Simulation summary

At the PBEsol level, LiRhIn2 in Fm-3m, no. 225 shows a volume of 16.6 Å³/atom.
At the PBE level, NaCl-type CaSe (+3% axial strain in the [001] direction) shows a volume of 27.0 Å³/atom.
According to r2SCAN, TiMoN2 in P63/mmc has a volume of 9.8 Å³/atom.
At the LDA level, LuRu2Si2 in I4/mmm, no. 139 shows a volume of 15.6 Å³/atom. As measured, it has a volume of 16.06 Å³/atom (diffraction).